DFT results

Zr4N3 [C2/m, monoclinic], interstitial carbon
functional: r²SCAN
binding energy of one added C atom: 2.04 eV
volume that one added C atom takes up: 1.8 Å³
change of the cell's net moment with one C atom added: 0.00 μB

HfZrIr [Pnma, orthorhombic]
functional: r²SCAN
volume: 20.2 Å³ per atom

LiGe3SbTe5 [R3m, rhombohedral]
functional: r2SCAN+rVV10
volume: 27.4 Å³ per atom

Cd4MnTeSe4 [I-4, tetragonal]
functional: HSE
calculated least direct gap: 1.80 eV

barium hexafluoroplumbate [R-3m, rhombohedral]
functional: r²SCAN
elongation of the equilibrium shape: 1.34
flatness of the equilibrium shape: 1
share of the equilibrium shape on its main form of face: 67 %
mean surface energy of the equilibrium shape: 0.26 J/m²
formation energy of a 5 nm particle: -2.917 eV per atom
sphericity of the equilibrium shape: 0.89

CuBS2 [I-42d, tetragonal]
functional: HSE
calculated band gap: 2.76 eV
experiment: band gap = 3.61 eV (powder, UV-Vis diffuse reflectance)

Fe2AlSi [Pm-3m]
functional: r²SCAN
bulk modulus: 235 GPa

ordered ZnTe0.75S0.25 [Pmm2, orthorhombic]
functional: HSE
calculated least direct gap: 1.93 eV

Ti2VO5 [C2/c, monoclinic], neutral vanadium vacancy, V-rich regime
functional: r2SCAN+U
formation energy: 2.48 eV

ordered Mg1.5Hg0.5Au [P4/mmm, tetragonal]
functional: r²SCAN
magnetic moment: 0.00 μB per atom

ordered SrZr0.75Ti0.25O3 [P-1, triclinic]
functional: r2SCAN+rVV10
remark: or more
electron mass in the heaviest direction: 50 mₑ

tetragonal barium tungstate
functional: r²SCAN
magnetic moment: 0.00 μB per atom

Cu5Au6 [Immm], (011) surface
functional: DFT-LDA
surface energy: 1.43 J/m²

aluminium tantalate [C2/m, monoclinic]
functional: G₀W₀@r2SCAN (with r2SCAN's spin-orbit coupling added)
calculated least direct gap by G0W0 with spin-orbit coupling: 7.04 eV
calculated excess of the least direct gap over the band gap by G0W0 with spin-orbit coupling: 0.30 eV

BaPd3Zn2 [P6/mmm, hexagonal]
functional: r²SCAN
formation energy: -0.66 eV per atom

SrMo5O8 [P21/c, monoclinic]
functional: r²SCAN
shear modulus: 96 GPa
Young's modulus: 245 GPa

ThTaN3 [Pnma, orthorhombic], gap: HSE06, wavelength: 589, thickness: 500
functional: r²SCAN
calculated Kane energy of the transition across the least direct gap: 0.87 eV

shandite-type Co3InSnS2 (0001) surface, without spin polarization
functional: r2SCAN+rVV10
remark: may be polar
surface energy: 1.24 J/m²

MgMnGeO4 [Pnma, orthorhombic]
functional: HSE
magnetic moment: 0.00 μB per atom

AgTaO3 [C2/m]
functional: G₀W₀@r2SCAN
calculated band gap by G0W0: 3.52 eV

Bi2Al4O9 [Pbam, orthorhombic], cadmium substitutional on bismuth
functional: the study of a defect (r2SCAN, against HSE06's band edges, with one trapped carrier's self-interaction removed)
defect's formation energy in mid-gap, under the growth that favours it: 0.97 eV

SrCu3Ru4O12 (110) surface [Im-3, cubic]
functional: r²SCAN
surface energy: 1.48 J/m²

ScRh4Si2 [Pnma], (211) surface
functional: r²SCAN
surface energy: 2.13 J/m²

Cs2In2Sb3 [P21/c, monoclinic], interstitial lithium
functional: the study of a defect (r2SCAN+rVV10, against HSE06's band edges)
defect's formation energy in mid-gap, under the growth that favours it: 0.37 eV
interstitial's formation energy in mid-gap, from its element: -0.46 eV